Computed values

When trigonal Sc2InN3 (P-3m1, no. 164) (biaxial ε∥ = -1.2%, (0001) plane) is calculated with PBE, the volume is 11.7 Å³ per atom. We ran PET-OMat-S (machine-learned potential) on tetragonal Mn3SnO (P-4m2, no. 115) (remark: doubtful: it relaxed to a cell whose proportions differ from the given one's by over 8%) and found that its volume is 17.4 Å³ per atom. We ran PBE on K5AgS3 (P-62m) (+1% biaxial strain in the (0001) plane) and found that its volume is 34.2 Å³ per atom. When zinc-blende ZnO is calculated with PBEsol+D3(BJ), the volume is 11.7 Å³ per atom. As measured, ZnO (P63mc) has a volume of 11.90 Å³/atom (298 K, diffraction). We ran PBEsol on cubic ordered Ti0.5Hf0.5O2 (F-43m, no. 216) and found that its volume is 26.7 Å³ per atom. We ran PET-OMat-S (machine-learned potential) on tetragonal Ni3Ag3Sn2 (P-4m2, no. 115) (biaxial ε∥ = -3%, (110) plane) and found that its volume is 15.8 Å³ per atom. When fluorite-type CoSi2 (Fm-3m) (+2.4% uniaxial strain along [111]) is calculated with PBE, the volume is 13.0 Å³ per atom. Measurements on unstrained CoSi2 (Fm-3m) find a volume of 12.87 Å³/atom (diffraction). When orthorhombic FeCo9 (Amm2, no. 38) (pressure: 3 GPa) is calculated with PBE, the volume is 10.8 Å³ per atom.